First-principles data

Formula  Space group  Case  Method  Remark  Result  expt.
WSnS4  P2/m  -  PBE  -  electronic density of states near the Fermi level (within about 0.4 eV) 0.348 states/eV per atom  -
aluminum diboride (AlB2)  P6/mmm  -  PBEsol  -  lattice parameter along the a axis 2.999 Å; lattice parameter c 3.259 Å; mass per unit volume 3.179 g/cm³; avg. NN distance rNN 1.947 Å  a = 3.009, c = 3.262 Å (AlB2 type), density 3.19 g/cm³ (hexagonal, X-ray)
Ba2TiSnO6  P4/mmm  +1.2% uniaxial strain along [001]  LDA+U  -  me* 0.32 m0  -
SnSSe  -  2D sheet  LDA  -  lattice parameter along the a axis 3.701 Å; unit-cell parameter b 6.395 Å; avg. NN distance rNN 2.599 Å; distance between the outermost atomic planes 3.206 Å  -
germanium monosulfide (GeS)  -  2D sheet, -0.75% biaxial strain in its plane  r2SCAN  -  electron affinity 3.3 eV  -
PtCu5  C2/m  +1% uniaxial strain along [001], other dimensions held  PBEsol  -  electronic density of states near the Fermi level (within about 0.2 eV) 0.327 states/eV per atom; elastic strain energy 0.887 meV/atom; longitudinal stress in uniaxial tension (+) or compression (−) 2.764 GPa  -
MoTiS4  Cmmm  -  PET-OMAD-S (machine-learned potential)  -  compression modulus 103 GPa  -
TaNbC2  P-6m2  -  PBEsol  -  mass per unit volume 11.29 g/cm³; avg. NN distance rNN 2.221 Å; lattice parameter along the a axis 3.087 Å; lattice parameter c 5.310 Å; C-site bond length averaged over the 6 nearest neighbours 2.222 Å  -
24R-silicon carbide  R3m  -3% biaxial strain in the (0001) plane  PBEsol  -  me* 0.55 m0  unstrained SiC (phase not stated): electron mass 0.6 m_e (mean value)
LiLa2RuO6  P21/c  -0.75% biaxial strain in the (010) plane  HSE06@PBE  -  calculated VBM–CBM gap 2.2 eV  -
TaMoSe3Te  P3m1  -  PBE  doubtful: it includes the strain energy of another functional's geometry  heat of formation -0.6 eV per atom  -
CoPt2Ni  Pmmm  -4.5% biaxial strain in the (001) plane  LDA  -  net spin moment 0.6 μB/atom  -
cubic hafnium oxide  -  -  GW (G0W0 from PBEsol)  -  calculated VBM–CBM gap 5.4 eV  HfO2 (phase not stated): band gap 5.8 eV
Sc3C2Cl  P-3m1  -  PBEsol  without LO-TO splitting  ω_max(Γ) 617 1/cm  -
proustite silver thioarsenite  -  -  PBEsol  -  calculated VBM–CBM gap 0.8 eV  band gap 1.85 eV (proustite, powder, diffuse reflectance spectroscopy)
ordered NiGe0.5Si0.5  Pmn21  on the lattice of Pd2GeSi  PBEsol  -  avg. NN distance rNN 2.411 Å; Ni-site bond length averaged over the 10 nearest neighbours 2.691 Å  -